Computed values

- cubic perovskite TiCaO$_{3}$: PBEsol volume 11.4 Å³ per atom; vs observed: TiCaO3 (Pnma): volume 11.17 Å³/atom (diffraction)
- Li$_{3}$NaS$_{2}$ [P-4m2]: LDA volume 16.6 Å³ per atom